Calculations on YCoO3 in Pnma with DFT-PBE yield a volume of 10 Å³ per atom.

With DFT-PBE, we obtain for MnMg₂In in Fm3̄m, cubic a volume of 20 Å³ per atom.

Calculations on chalcopyrite CuGaSe₂ with PET-MAD-S 1.6+D3(BJ) (machine-learned potential) yield a volume of 21 Å³ per atom. In the lab, it shows a volume of 21.76 Å³/atom (293 K, diffraction).

Calculations on Sn₂GeGa in Cm, monoclinic with PBE+D3 yield a volume of 24 Å³ per atom.

Calculations on HfZr₃O₈ in P4̄m2, tetragonal with revPBE yield a volume of 12 Å³ per atom.

With DFT-PBE, we obtain for rutile TiO₂ (at 5 GPa) a volume of 10 Å³ per atom. Experimentally, TiO2 (P42/mnm) at ambient pressure has a volume of 10.38 Å³/atom (diffraction).

With MACE-MPA-0 (machine-learned potential), we obtain for CoNi₂Si₆ in Immm, orthorhombic (at 2.5 GPa) a volume of 13 Å³ per atom.

With SevenNet-l3i5+D3(BJ) (machine-learned potential), we obtain for LaLuAl₂O₆ in R32, rhombohedral a volume of 10 Å³ per atom.

With PBE+U, we obtain for Ni₂PbSnO₇ in Ima2, orthorhombic a volume of 12 Å³ per atom.

Calculations on HfTi₃O₈ in P2/c, monoclinic (P2/c ordering, 25% unlike pairs) with DFT-PBEsol yield a volume of 12 Å³ per atom.

Calculations on MnGe in P2₁3, cubic ((001) biaxial strain, ε = +0.75%) with DFT-PBEsol yield a volume of 13 Å³ per atom.

Calculations on Sr₂HfRuO₆ in C2/m, monoclinic ((001) biaxial strain, ε = -1%) with MACE-MPA-0 (machine-learned potential) yield a volume of 13 Å³ per atom.

Calculations on SiGe in Imm2 with DFT-PBE yield a volume of 22 Å³ per atom.

Calculations on NbP in I4₁md, tetragonal with DFT-PBEsol yield a volume of 16 Å³ per atom.

With rev-vdW-DF2, we obtain for CoFeSe2 in P-4m2 a volume of 18 Å³ per atom.

Calculations on Li₂AgF₆ in Cmmm, orthorhombic with DFT-PBEsol yield a volume of 11 Å³ per atom.

Calculations on AgPO₃ in R3̄c, rhombohedral with DFT-r2SCAN yield a volume of 9 Å³ per atom. Measurements on AgPO3 (P21/c) find a volume of 13.11 Å³/atom (diffraction).

With DFT (LDA), we obtain for Sc₂In₂YN₅ in Imm2, orthorhombic a volume of 12 Å³ per atom.

With CHGNet 0.3.0 (machine-learned potential), we obtain for CsCl-type SiRu a volume of 13 Å³ per atom.

Calculations on zinc blende GaSb with PET-MAD-S 1.6+D3(BJ) (machine-learned potential) yield a volume of 28 Å³ per atom.

With DFT-PBE, we obtain for Eu₂CrMnAs₄ in Imm2, orthorhombic a volume of 21 Å³ per atom.

Calculations on Mo₃Nb₃Al₂C₄ in P3̄m1, trigonal (uniaxially strained by -1.5% along [112̄0]) with DFT-PBE yield a volume of 13 Å³ per atom.

With DFT-PBEsol, we obtain for RbMg₄ScAs₄ in P2/m, monoclinic ((001) biaxial strain, ε = +1%) a volume of 24 Å³ per atom.

With PET-OMat-S (machine-learned potential), we obtain for AgCuIn₄ in I422, tetragonal a volume of 22 Å³ per atom.